When Na6SiWO8 (space group P2) is calculated with PET-OMAD-S (machine-learned potential), the cell volume per atom is 11.8 Å³ per atom.
We ran PET-MAD-S 1.6+D3(BJ) (machine-learned potential) on HI (space group Cmc21) and found that its cell volume per atom is 27.6 Å³ per atom. In the lab, HI (C2/c) shows a volume of 28.91 Å³/atom (diffraction).
We ran PBE on rutile magnesium fluoride (space group P4_2/mnm) and found that its computed band gap Eg is 7.05 eV. Measurements on MgF2 (P42/mnm) find a band gap of 12.2 eV.
When CuAlNI (space group R3m) is calculated with MS2, the D(E) averaged from about 0.2 eV below to about 0.2 eV above EF is 0.357 states/eV per atom and the average vF is 4.125 10⁵ m/s.
When Ta2AsP (space group Imm2) (-1.5% biaxial strain in the (001) plane) is calculated with LDA, the D(E) averaged from about 0.2 eV below to about 0.2 eV above EF is 0.140 states/eV per atom.
We ran r2SCAN on Rh2Sn (space group Pnma) and found that its D(E) averaged from about 0.4 eV below to about 0.4 eV above EF is 0.693 states/eV per atom.
We ran r2SCAN on BaSe2 (barium diselenide) (space group I4/mmm) and found that its me* is 1.02 m0.
When CdZn3O4 (space group P-43m) is calculated with LDA (VWN), the computed band gap Eg is 0.27 eV. As measured, CdZn3O4 (alloy, P63mc) has a band gap of 2.46 eV (film, near-band-edge luminescence).